Computed values

Ni3Sn2Sb in Cmcm, (110) surface, 17.7 Å film / r2SCAN+rVV10 / calculated energy gap 0.00 eV
HfZr3Ru4Co16 in P-43m / PBEsol / calculated energy gap 0.00 eV
orthorhombic Zn2HgS2Te in Imm2, #44 / r²SCAN / calculated energy gap 0.52 eV
Li2O in P42/mnm, (001) surface, 4.6 Å film / HSE06 / calculated energy gap 3.90 eV [lab value: bulk Li2O (Fm-3m): band gap = 8.0 eV]